Calculated properties

compound	symmetry	system	lab value	theory	result
Al<sub>3</sub>B<sub>3</sub>Sb<sub>4</sub>As<sub>2</sub>	P3m1, No. 156	-	-	DFT-LDA	volume 21.0 Å³/atom
rock-salt HgSe	-	-	HgSe (F-43m): volume = 27.98 Å³/atom (diffraction)	mBEEF	volume 23.6 Å³/atom
Zr<sub>3</sub>Rh<sub>4</sub>Ni	P4/mmm, No. 123	-	-	PET-OMat-S (machine-learned potential)	lowest optical phonon at the zone centre (negative if imaginary) 60.87 cm⁻¹
ZrPdSi	P-62m, No. 189	-	-	DFT (PBEsol)	energy of formation -1.04 eV/atom
C<sub>4</sub>H<sub>5</sub>N<sub>3</sub>O<sub>5</sub>	P-1, No. 2	-3.6% biaxial strain in the (001) plane	-	r2SCAN+D3(BJ)	longest distance from N to its first shell of neighbours 1.352 Å
ZrW<sub>2</sub>TaC<sub>4</sub>	C2/m, No. 12	-	-	r2SCAN meta-GGA	volume 11.1 Å³/atom
Co2S	Cmcm	at 6 GPa	-	vdW-DF2	volume 14.0 Å³/atom
ScHfBi	I4/mmm, No. 139	-	-	r2SCAN meta-GGA	density 10.04 g/cm³; mean distance to the nearest neighbour 3.003 Å; lattice constant a 4.213 Å; lattice constant c 16.12 Å; mean distance from the Hf site to its 12 nearest neighbours 3.185 Å